Simulation summary

PET-OMat-S (machine-learned potential) run on NbTiMoN3 (Amm2, #38), (001) biaxial strain, ε = +0.8% finished: average volume per atom = 10.4 Å³/atom
DFT (PBE) run on BaSrHfSnO6 (Pmmm, #47), +1.6% [010] uniaxial strain finished: computed minimum direct band gap = 3.177 eV
DFT (PBE) run on Fe6PtPd5 (P4/mmm, #123), -2.4% [100] uniaxial strain finished: cell length c = 22.91 Å, mass density = 10.75 g/cm³, average nearest-neighbour interatomic distance = 2.643 Å, minimum distance from Pt to its nearest neighbors = 2.643 Å, distance from Pt to its farthest first-shell neighbor = 2.710 Å, average Poisson strain = 0.589 %
GW (G0W0 from LDA) run on 2H-SiC finished: computed band gap Eg = 3.22 eV [experiment: band gap = 3.2 eV (2H)]
WC run on TaSnSe4, nanosheet finished: WF = 5.27 eV
SCAN run on HfZr3S8 (I-42m, #121) finished: computed minimum direct band gap = 1.452 eV
DFT (PBE) run on HfPtSe4 (P2/m, #10), under 2 GPa finished: computed band gap Eg = 0.00 eV
rSCAN run on Mn (Fm-3m, #225), initial structure: fcc finished: computed band gap Eg = 0.00 eV [experiment: Mn (β, P4132): band gap = 0 eV (metallic, no gap)]
DFT (PBEsol) run on wurtzite BeO (P63mc), -0.5% biaxial strain in the (0001) plane finished: E(ε) − E(0) = 0.657 meV/atom, mean biaxial stress (tension positive) = -2.679 GPa
DFT (PBEsol) run on PbCd5S2Se4 (Cm, #8) finished: computed minimum direct band gap = 1.300 eV
DFT (PBEsol) run on BaCdAs2O7 (P-1, #2), (001) biaxial strain, ε = +3% finished: length of lattice vector a = 5.996 Å, b = 7.545 Å, cell length c = 7.557 Å, mass density = 5.110 g/cm³, average nearest-neighbour interatomic distance = 1.853 Å, minimum distance from As to its nearest neighbors = 1.692 Å [experiment: BaCdAs2O7 (P-1): a = 5.811, b = 7.295, c = 7.72 Å (single crystal, single-crystal X-ray diffraction, on the paper's own axes)]
PET-OMat-S (machine-learned potential) run on PdP2 (C2/c) finished: average volume per atom = 17.1 Å³/atom
DFT (PBEsol) run on Ta2O5 (Pmm2), -3.6% uniaxial strain along [010] finished: distance from O to its farthest first-shell neighbor = 2.130 Å, average Poisson strain = 0.803 %
HSE06@PBE run on Ge3N2O3 (Cmc21) finished: computed band gap Eg = 2.84 eV
PET-OMat-S (machine-learned potential) run on Zn2TeSe (R-3m, #166) finished: average volume per atom = 21.7 Å³/atom
DFT (PBEsol) run on LaAgO2 (R-3m, #166), +2% [0001] uniaxial strain finished: average volume per atom = 19.0 Å³/atom